1. orthorhombic ordered Ta1.5Nb1.5W (Imm2), P = 12 GPa: MVS near-Fermi-level density of states (DOS, window half-width ≈ 0.2 eV) 0.945 states/eV per atom
2. hexagonal Ti4InSiC2 (P-6m2): DFT-LDA near-Fermi-level density of states (DOS, window half-width ≈ 0.2 eV) 0.383 states/eV per atom
3. hexagonal TaC (P6_3/mmc), wurtzite-type initial configuration: DFT (PBEsol) near-Fermi-level density of states (DOS, window half-width ≈ 0.2 eV) 0.416 states/eV per atom, Fermi velocity averaged over the Fermi surface 6.383 10⁵ m/s, energy relative to the rock-salt phase 220.8 meV/atom
4. monoclinic ZrTi4Ir (C2/m), (001)-plane biaxial strain: +0.75%: DFT (r2SCAN) near-Fermi-level density of states (DOS, window half-width ≈ 0.2 eV) 0.971 states/eV per atom, strain-induced change in total energy 1.079 meV/atom, mean in-plane stress (negative in compression) 1.786 GPa
5. Cs2AgSiBr5Cl (I4mm): LAK near-Fermi-level density of states (DOS, window half-width ≈ 0.2 eV) 0.139 states/eV per atom
6. tetragonal LaScO (P4/nmm), keeping the LaAlO lattice: DFT (PBEsol) near-Fermi-level density of states (DOS, window half-width ≈ 0.2 eV) 1.313 states/eV per atom, modulus of rigidity (Hill average) 20.11 GPa, E_VRH 55.38 GPa, C11 96.46 GPa, C12 65.28 GPa, C13 58.15 GPa
7. rhombohedral TiAlO3 (R-3): mBEEF near-Fermi-level density of states (DOS, window half-width ≈ 0.2 eV) 0.391 states/eV per atom, spin polarisation of the electronic states near the Fermi level 100 %, largest atomic spin magnetic moment 0.917 μB
8. tetragonal YGaSnSi (P4/mmm): hybrid DFT (HSE06) (remark: doubtful: the k-mesh, or the interpolation on it, may be too coarse) near-Fermi-level density of states (DOS, window half-width ≈ 0.2 eV) 0.324 states/eV per atom
9. tetragonal La4Pb2O (I4/mmm), -1.2% uniaxial deformation along [100]: MGGAC near-Fermi-level density of states (DOS, window half-width ≈ 0.2 eV) 1.124 states/eV per atom
10. orthorhombic Sr2Pd2Al (Fdd2): DFT-LDA near-Fermi-level density of states (DOS, window half-width ≈ 0.2 eV) 0.536 states/eV per atom
11. D03 Fe3Ge, +0.5% uniaxial deformation along [111]: DFT (PBEsol) near-Fermi-level density of states (DOS, window half-width ≈ 0.2 eV) 0.762 states/eV per atom, Fermi velocity averaged over the Fermi surface 2.724 10⁵ m/s, spin polarisation of the electronic states near the Fermi level -21.62 %, largest atomic spin magnetic moment 2.526 μB, magnetocrystalline anisotropy energy (positive for an easy axis) 0.000 meV/atom, MCA energy density (+ easy axis, − easy plane) -0.003 MJ/m³; vs experimental value: unstrained Fe3Ge (Pm-3m): ordered moment = 2.2 μB (for Fe, magnetization and Mossbauer spectroscopy)
12. tetragonal CoNiP (P4/nmm), (100)-plane biaxial strain: -1.5%: OFR2 (remark: doubtful: the average over energy may be far from the value at the Fermi level itself, and can even change the other way) near-Fermi-level density of states (DOS, window half-width ≈ 0.2 eV) 0.189 states/eV per atom
13. orthorhombic LaPtGeSi (Cmcm): DFT-LDA near-Fermi-level density of states (DOS, window half-width ≈ 0.2 eV) 0.358 states/eV per atom
14. tetragonal W2FeB2 (P4/mbm), +0.5% uniaxial deformation along [001]: TPSS near-Fermi-level density of states (DOS, window half-width ≈ 0.2 eV) 0.448 states/eV per atom, spin polarisation of the electronic states near the Fermi level -34.86 %, largest atomic spin magnetic moment 1.609 μB, strain-induced change in total energy 0.299 meV/atom, tension-positive uniaxial stress 1.786 GPa
15. orthorhombic BiSb3S3Te3 (Imm2): revTPSS near-Fermi-level density of states (DOS, window half-width ≈ 0.2 eV) 0.553 states/eV per atom
16. LaPtAl (C2/m): r2SCAN+rVV10 near-Fermi-level density of states (DOS, window half-width ≈ 0.2 eV) 0.541 states/eV per atom
17. orthorhombic Mn3B4 (Immm), P = 16 GPa: DFT (PBEsol) near-Fermi-level density of states (DOS, window half-width ≈ 0.2 eV) 0.619 states/eV per atom, spin polarisation of the electronic states near the Fermi level 16.35 %, largest atomic spin magnetic moment 1.443 μB; vs experimental value: Mn3B4 (Immm) at ambient pressure: ordered moment = 0.44 μB (powder, for Mn, Mn at 4(g) site, neutron diffraction)
18. BaMg5Cd2 (Immm): DFT (PBEsol) near-Fermi-level density of states (DOS, window half-width ≈ 0.2 eV) 0.534 states/eV per atom
19. Nb2TiTa2C5 (R3m), at 8 GPa: rSCAN near-Fermi-level density of states (DOS, window half-width ≈ 0.2 eV) 0.289 states/eV per atom
20. δ-HfN: DFT (PBEsol) near-Fermi-level density of states (DOS, window half-width ≈ 0.2 eV) 0.303 states/eV per atom, Fermi velocity averaged over the Fermi surface 10.91 10⁵ m/s
21. Mg3Y4Sn (R-3m), -1.6% uniaxial strain along [11-20]: hybrid DFT (HSE06) near-Fermi-level density of states (DOS, window half-width ≈ 0.2 eV) 0.526 states/eV per atom
22. ReAu3Cu (C2/c), -1% biaxial strain in the (100) plane: N12 near-Fermi-level density of states (DOS, window half-width ≈ 0.2 eV) 0.944 states/eV per atom, spin polarisation of the electronic states near the Fermi level -6.96 %, largest atomic spin magnetic moment 0.660 μB
23. TiPt2S2Se4 (P-3m1): LAK near-Fermi-level density of states (DOS, window half-width ≈ 0.2 eV) 0.249 states/eV per atom
24. tetragonal CoPd5Si3 (I-4m2): DFT-LDA near-Fermi-level density of states (DOS, window half-width ≈ 0.2 eV) 0.338 states/eV per atom